Calculated properties

Hf4Co3Ir (R-3m) | r²SCAN | normalized volume derivative of the magnetic moment, (V/M)(dM/dV) 1.39 | hydrostatic bulk modulus 168 GPa
CrTiO4 (C2/m) | r2SCAN+U | net magnetization 0.33 μB/atom
Sc2Mg (C2/m) | r²SCAN | shortest Sc–Sc distance 3.17 Å | shortest Mg–Mg distance 3.22 Å
ordered Zr0.5Ti0.5Cr2 (F-43m) | r²SCAN | net magnetization 0.00 μB/atom
Rh2HfSi (Cmcm) | r²SCAN | ΔEf -1.03 eV atom⁻¹
Cs2TlVF6 (R-3m) | r2SCAN+U | modulus of rigidity (G) 15.0 GPa | modulus of elasticity 40.2 GPa | Poisson's coefficient ν 0.34 | mass per unit volume 5.36 g/cc | hydrostatic bulk modulus 40.6 GPa | AU 1.1; vs experimental value: Cs2TlVF6 (elpasolite, Fm-3m): density 5.38 g/cm³ (powder)
C9H4Cl6O4 (P21) | HSE06 | theoretical minimum direct band gap 4.95 eV | theoretical SOC-corrected band gap 4.94 eV
AgHgRhF6 (P-31c) | r²SCAN | F 2p electron count per atom (filled states) 5.6 | centre of gravity of the occupied F 2p states with respect to the top of the valence band -4.65 eV
Mn3Pd12Ge (P4/mmm) | r²SCAN | ωp 3.98 eV | RMS Fermi velocity 3.32 ×10⁵ m/s | product of electrical resistivity ρ and carrier mean free path λ 12.3 ×10⁻¹⁶ Ω m² | minimum plasma energy ħω_p 3.61 eV | maximum plasma frequency 4.16 eV | ρ × λ (best axis) 11.6 ×10⁻¹⁶ Ω m²
Mn(SO2)2(AsF6)2 (Fdd2) | HSE06 | magnitude of the largest Mn magnetic moment within atomic spheres 4.30 μ_B
AgSb5O13 (Cmcm) | r²SCAN | pressure derivative of the band gap 6.9 meV/GPa | theoretical volumetric deformation potential of the energy gap -0.93 eV | theoretical aV (lowest direct gap) -1.01 eV | hydrostatic bulk modulus 134 GPa
Mg17Ga12 (I-43m) | r²SCAN | Ga-site Vzz 2.02 ×10²¹ V/m² | quadrupole asymmetry parameter for gallium 0.51 | absolute value of the nuclear quadrupole coupling constant of gallium 8.33 MHz | highest nuclear quadrupole resonance frequency of gallium 4.34 MHz
HfPt5Zn2 (I4/mmm) | r²SCAN | (ρλ)_max (worst transport axis) 16.7 ×10⁻¹⁶ Ω m²
BaZn2 (Imma) | r²SCAN | (ρλ)_max (worst transport axis) 26.3 ×10⁻¹⁶ Ω m²
Pb3Pa2Se8 (C2/m) | r2SCAN+rVV10 shifted to the HSE06 gap | refractive index at 589 nm nearly normal to the ab plane 2.96 | b-axis refractive index at 589 nm 3.44 | n(589 nm) at 6° from the a axis 3.88
SrGeV2O8 (C2/c) | r²SCAN | theoretical minimum direct band gap 3.74 eV
CeHS (P63/mmc) | r²SCAN | absolute value of the nuclear quadrupole coupling constant of sulfur 1.36 MHz | highest nuclear quadrupole resonance frequency of sulfur 0.690 MHz
Na2MgB4N4H20 (I41/a) | r²SCAN | volume 8.7 A^3/atom; vs experimental value: volume 9.08 Å³/atom (298 K, diffraction)
NbCrNi6 (Pmm2) | r²SCAN | ωp 1.65 eV | RMS Fermi velocity 1.33 ×10⁵ m/s | product of electrical resistivity ρ and carrier mean free path λ 26.4 ×10⁻¹⁶ Ω m² | minimum plasma energy ħω_p 1.33 eV | maximum plasma frequency 1.92 eV | ρ × λ (best axis) 21.7 ×10⁻¹⁶ Ω m²
C12H12BN8O4PbRe (P-1) | r2SCAN+rVV10 | C44 6.9 GPa | C55 10.2 GPa | C66 7.4 GPa | C14 -4.1 GPa | C15 3.9 GPa | C16 -2.7 GPa
CoAuS2 (P2/c) | r²SCAN | energy above hull (E_hull) 68 meV per atom | cohesive energy Ec 3.89 eV atom⁻¹ | mass per unit volume 8.00 g/cc | formation energy with SOC -0.368 eV atom⁻¹
CsDyCdTe3 (Cmcm) | r2SCAN+rVV10 (remark: 4f levels left out) | pressure derivative of the band gap -100 meV/GPa | theoretical volumetric deformation potential of the energy gap 2.08 eV | theoretical aV (lowest direct gap) 0.99 eV | hydrostatic bulk modulus 20.8 GPa
Sc2ZrCu3Al3 (Amm2) | r²SCAN | Sc-site Vzz -2.53 ×10²¹ V/m² | quadrupole asymmetry parameter for scandium 0.31 | absolute value of the nuclear quadrupole coupling constant of scandium 13.4 MHz | highest nuclear quadrupole resonance frequency of scandium 2.85 MHz | Zr-site Vzz -4.26 ×10²¹ V/m² | quadrupole asymmetry parameter for zirconium 0.76
Cu5ScS4 (Immm) | r²SCAN | VB1–VB2 splitting 0.19 eV
HAsO3 (P21/c) | r2SCAN+rVV10 | H-site Vzz 3.31 ×10²¹ V/m² | quadrupole asymmetry parameter for hydrogen 0.11 | absolute value of the nuclear quadrupole coupling constant of hydrogen 0.229 MHz | highest nuclear quadrupole resonance frequency of hydrogen 0.178 MHz | As-site Vzz 7.91 ×10²¹ V/m² | quadrupole asymmetry parameter for arsenic 0.51
MnTeSe4 (C2/m) | r2SCAN+rVV10 | EF-referenced center of mass of the occupied Se 4p partial DOS -3.07 eV
BaCdCoF6 (P-31c) | r2SCAN+U shifted to the HSE06 gap | threshold energy for direct absorption of 1 per micrometer 5.84 eV | theoretical absorption onset energy minus bandgap 1.53 eV | threshold energy for direct absorption of 10 per micrometer 7.66 eV | linear absorption coefficient (direct transitions, 589 nm) 0.00 per μm | ideal solar cell efficiency for a 0.5 μm thick absorber with direct absorption only 0.0 %
Gd6FeCl10 (P-1) | r2SCAN+rVV10 | volume 27.4 A^3/atom
ScPd6Cu (P4/mmm) | r²SCAN | abs. cross section per particle volume (small sphere in water, 400–700 nm) 13 μm²/μm³ | abs. cross section per particle volume (small sphere in water, 700–1350 nm) 6.0 μm²/μm³
AuZn (P2/m) | r²SCAN | distance between the nearest gold and zinc atoms 2.72 Å
LaPdBi2 (P4/nmm) | r2SCAN+rVV10 | ΔEf -0.82 eV atom⁻¹
Al2WO6 (P-31m) | r²SCAN | O-site Vzz -4.17 ×10²¹ V/m² | quadrupole asymmetry parameter for oxygen 0.86 | absolute value of the nuclear quadrupole coupling constant of oxygen 2.58 MHz | highest nuclear quadrupole resonance frequency of oxygen 0.698 MHz